Computed values

With HSE, we obtain for CuAl in P4/mmm (remark: doubtful: this method may have relaxed the cell to another structure than the given one) an average volume per atom of 13.5 Å3/atom. As measured, CuAl (C2/m) has a volume of 14.03 Å³/atom (diffraction).

Calculations on In2S2BrI in Pmm2 with LDA yield an average volume per atom of 26.7 Å3/atom.

Calculations on NbMoCu2Al4 in P-4m2 with PET-OMat-S (machine-learned potential) yield an average volume per atom of 14.8 Å3/atom.

With rSCAN, we obtain for cinnabar-type cadmium telluride in P3121 an average volume per atom of 31.5 Å3/atom. When CdTe (F-43m) is measured, the volume is 34.01 Å³/atom (diffraction).

With HSE, we obtain for ordered Sc0.5Al0.5N in I41/amd (-3% biaxial strain parallel to (110)) an average volume per atom of 9.5 Å3/atom.

With PET-MAD-S 1.6 (machine-learned potential), we obtain for ordered Mg0.25Zn0.75S in P-43m an average volume per atom of 20.3 Å3/atom.

Calculations on CdZn5Te6 in R3m with PET-OMat-S+D3(BJ) (machine-learned potential) yield an average volume per atom of 29.2 Å3/atom.

Calculations on InAlTe3 in Cc with r²SCAN yield an average volume per atom of 35.0 Å3/atom.

Calculations on KNaMg2Ge4O10F2 in C2/m with r²SCAN yield an average volume per atom of 13.4 Å3/atom.

With PET-OMat-S (machine-learned potential), we obtain for FeMn3B2 in Fmm2 an average volume per atom of 8.8 Å3/atom.

Calculations on NbW2Si6 in C222 with r2SCAN+rVV10 yield an average volume per atom of 13.7 Å3/atom.

With r²SCAN, we obtain for Mg2ZrN2 in P-3m1 (under uniaxial strain of -1% in the [0001] direction) an average volume per atom of 13.6 Å3/atom.

With PET-OMAD-S (machine-learned potential), we obtain for Ga2AlP2As in Cm (under uniaxial strain of +1.6% in the [100] direction) an average volume per atom of 21.2 Å3/atom.

With PET-MAD-S 1.6 (machine-learned potential), we obtain for HgCdSTe in R3m an average volume per atom of 30.4 Å3/atom.

Calculations on Cd3HgSb4As3P in R3m with HISS yield an average volume per atom of 24.9 Å3/atom.

Calculations on AlIn2AuO6 in P-1 with HSE yield an average volume per atom of 11.2 Å3/atom.